{"formula": "CdHg2ZnS4", "sg": "P3m1", "xc": "PBEsol", "K_0 [GPa]": 63}
{"formula": "Hg4MnSe4Te", "sg": "I-4", "xc": "PET-OMat-S (machine-learned potential)", "K_0 [GPa]": 41}
{"formula": "TaCo5Zn4", "sg": "P4/mmm", "xc": "PBEsol", "remark": "doubtful: the cell is unstable against strain in DFT", "K_0 [GPa]": 188}
{"formula": "ScPd6Sn2", "sg": "P-62m", "xc": "PBEsol", "K_0 [GPa]": 150}
{"formula": "Zr2MnRh", "sg": "Immm", "xc": "MACE-MPA-0 (machine-learned potential)", "K_0 [GPa]": 127}
{"formula": "AgCdCO3H", "sg": "P-6m2", "xc": "PBEsol", "K_0 [GPa]": 82}
{"formula": "CoPt5", "sg": "C2/m", "case": "at 16 GPa", "xc": "r2SCAN", "K_0 [GPa]": 333}
{"formula": "LuTi3N4", "sg": "P63/mmc", "xc": "HSE12s", "K_0 [GPa]": 283}
{"formula": "CaCuAs", "sg": "I41md", "xc": "MACE-MPA-0 (machine-learned potential)", "K_0 [GPa]": 64}
{"formula": "Cs2KAsF6", "sg": "Fm-3m", "xc": "vdW-DF3-opt1", "K_0 [GPa]": 40}
{"formula": "YTaGe", "sg": "I4/mmm", "xc": "PET-MAD-S 1.6 (machine-learned potential)", "K_0 [GPa]": 89}
{"formula": "BeO", "sg": "Fm-3m", "xc": "PET-OMAD-S (machine-learned potential)", "K_0 [GPa]": 204, "lab value": "BeO (P63mc): bulk modulus = 224.4 GPa"}